## BaPtP (space group P213)
PBEsol results
N(E) within ~0.4 eV of EF: 0.401 states/eV per atom

## CoMnO2 (space group P-3m1)
r2SCAN results
N(E) within ~0.4 eV of EF: 0.689 states/eV per atom
degree of spin polarisation around EF: 31.83 %
largest local spin magnetic moment μ_spin: 3.450 μ_B

## cesium hexachlorogermanate (space group Fm-3m)
HSE06@PBE results
calculated band-gap energy: 3.3 eV

## ordered Cd0.5Zn0.5S, (11-20) slab, ≈8-Å-thick layer, indices in the ordered crystal's lattice basis
HSE06@PBE results
calculated band-gap energy: 3.2 eV

## calcium digermanide (space group P-3m1), Ca-site Ti (Ti_Ca), 1 out of 9
LDA results
calculated HOMO-LUMO gap: 0.035 eV

## Al3As4Ga2Sb (space group R3m), (11-20) surface, 8.1 Å thick
PBEsol results
VBM depth below vacuum: 5.1 eV

## ordered Ge0.5Si2.5N4 (space group I-4), neutral vacancy on the Si sublattice (V_Si) (site 2 of 2), cell size N_atoms = 28
HSE06 results
calculated maximum bandgap in the neighbourhood of the Fermi energy: 2.604 eV
calculated HOMO-LUMO gap: 1.350 eV
total spin moment per cell: 4 μ_B
largest local spin magnetic moment μ_spin: 0.512 μ_B

## Cd2In3GaS8 (space group C2)
PBEsol results
hole conductivity effective mass (directional harmonic mean): 0.437 mₑ
enthalpy of mixing ΔH_mix from the Ama2 end members CdIn2S4 and CdGa2S4: 2.471 meV atom⁻¹

## ilmenite-type magnesium metatitanate, (11-20) surface, 10.1 Å thick
LDA+U results
calculated band-gap energy: 3.2 eV
measured: bulk MgTiO3 (R-3): band gap = 3.7 eV (298 K)

## Si5C4Ge (space group Cm), neutral C vacancy (site 3 of 4), 30-atom cell, from the pure elements
vdW-DF2 results
remark: doubtful: it includes the strain energy of another functional's geometry
formation enthalpy: 2.5 eV

## AlAs6Ga3In2 (space group P3m1), Al-site Hg (Hg_Al), 1 out of 4
MACE-MPA-0 (machine-learned potential) results
substitution energy E_sub: 1.4 eV

## C54 titanium disilicide (space group Fddd), (1 0 0) surface, 3.6 Å thick
PBE results
N(E) within ~0.2 eV of EF: 0.661 states/eV per atom

## L10 CoNi (space group P4/mmm), (1 1 0) surface, 10.3 Å thick
PBEsol results
magnetization M: 1.2 Bohr magnetons per atom

## AlGaIn3P5 (space group R3m), Ga-site Hg (Hg_Ga), 1 out of 4
PBEsol results
a: 4.040 Å
unit-cell parameter c: 49.81 Å
⟨dNN⟩ (dopant site, 4-fold coordination): 2.541 Å
lattice volume change on a per-atom basis: 0.736 %

## cubic indium zinc sulfide
revPBE results
volume: 23 Å^3/atom
measured: volume = 21.21 Å³/atom (diffraction)

## AsHO5Zn2 (space group P-1)
PBE results
volume: 12 Å^3/atom
measured: volume = 11.64 Å³/atom (diffraction)

## copper antimony disulfide (space group Pnma)
PBE results
remark: doubtful: it includes the strain energy of another functional's geometry
formation energy: -0.2 eV/atom
measured: formation enthalpy = -0.308 eV/atom (298 K, EMF)

## ordered GaP0.5Sb0.5 (space group P3m1)
LDA results
N(E) within ~0.4 eV of EF: 0.067 states/eV per atom

## Al2As3B2Sb (space group P1)
SevenNet-0 (machine-learned potential) results
volume: 19 Å^3/atom

## niobium arsenide (space group I4_1md), (1 0 0) surface, 6.9 Å thick
rev-vdW-DF2 results
remark: doubtful: it includes the strain energy of another functional's geometry
surface energy: 2.4 J/m2

## Ru3W (space group P6_3/mmc), (0001) surface, 4.3 Å thick
PBEsol results
average nearest-neighbor distance: 2.507 Å
film thickness measured between the outermost atomic centers: 2.018 Å
closest atom–atom distance: 2.507 Å

## zinc-blende SiGe (space group F-43m), (110) surface, 9.9 Å film, hydrogen-capped
LDA results
VBM depth below vacuum: 4.5 eV

## ordered Hf0.5Zr0.5O2 (space group Pmmn), (1 0 0) surface, 3.6 Å thick
PBE results
calculated band-gap energy: 3.8 eV

## FeGe2TaO6 (space group Fm-3m)
PBE results
formation energy: -1.4 eV/atom